SnO2 [I4/m] was studied in SevenNet-0 (machine-learned potential), where its volume equals 14.2 Å³/atom. Experiment gives SnO2 (P42/mnm) a volume of 11.92 Å³/atom (diffraction).

Within PBE, HfZrSnS6 [P3m1] is found to have a volume of 21.8 Å³/atom.

Within PBE, ZnCuSSe [P3m1] (-2% biaxial strain in the (10-10) plane) is found to have a volume of 20.2 Å³/atom.

Nb2ZrN3 [P2/m] was studied in PET-MAD-S 1.6 (machine-learned potential), where its volume equals 11.3 Å³/atom.

ZrCuTlN2 [P-4m2] was studied in r2SCAN, where its volume equals 18.1 Å³/atom.

AlInN2 [P3m1] was studied in PET-MAD-S 1.6 (machine-learned potential), where its volume equals 12.9 Å³/atom.

SnPbO2 [Pma2] (+1% biaxial strain in the (001) plane) was studied in LDA, where its volume equals 17.7 Å³/atom.

Within revPBE+D3(BJ), Ba2Ag2CTe [P-6m2] is found to have a volume of 26.8 Å³/atom.

Within MACE-MPA-0 (machine-learned potential), In4P3As [R-3m] is found to have a volume of 21.7 Å³/atom.

NiPt [R-3m] was studied in EAM (force field), where its volume equals 12.7 Å³/atom.

Within rVV10, B2NAs [P-4m2] (-0.5% uniaxial strain along [001]) is found to have a volume of 9.9 Å³/atom.

Within r2SCAN, hcp Zr (-3.6% biaxial strain in the (0001) plane) is found to have a volume of 22.5 Å³/atom. Experimentally, unstrained Zr (P63/mmc) has a volume of 23.28 Å³/atom (diffraction).

Mn3Mg2LiO8 [R3m] (at 5 GPa) was studied in PET-OMat-S (machine-learned potential), where its volume equals 10.2 Å³/atom.

Cu5Ni [C2/m] (+2% biaxial strain in the (001) plane) was studied in PBEsol, where its volume equals 11.4 Å³/atom.

Nb3Zr2C2N3 [I4mm] was studied in PBE, where its volume equals 11.6 Å³/atom.

Within PBEsol, MgGeO2 [Amm2] (at 15 GPa) is found to have a volume of 10.2 Å³/atom.

Within PET-OMAD-S+D3(BJ) (machine-learned potential), MoWSe4 [Pmmn] (-1.5% uniaxial strain along [001]) is found to have a volume of 18.6 Å³/atom.

Within vdW-DF-cx, AlTa [P4/mmm] is found to have a volume of 16.4 Å³/atom.

alpha-Ti (+0.5% biaxial strain in the (0001) plane) was studied in PBE, where its volume equals 17.5 Å³/atom. When unstrained Ti (P63/mmc) is measured, the volume is 17.66 Å³/atom (diffraction).

Within EAM (force field), Pb4AuPd [I422] (+2.4% biaxial strain in the (001) plane) (remark: doubtful: it relaxed to a cell whose proportions differ from the given one's by over 8%) is found to have a volume of 26.3 Å³/atom.

δ-TiCu [P4/mmm] (+2.4% uniaxial strain along [100]) was studied in PET-OMat-S (machine-learned potential), where its volume equals 14.3 Å³/atom. Experimentally, unstrained TiCu (P4/mmm) has a volume of 14.08 Å³/atom (diffraction).

SnSi3O8 [C2] (at 3 GPa) was studied in PBEsol, where its volume equals 13.1 Å³/atom.

VTaO4 [Cmmm] (at 15 GPa) was studied in PBEsol, where its volume equals 10.3 Å³/atom.

Within PBEsol, CoIr2PtSi4 [Pm] is found to have a volume of 13.7 Å³/atom.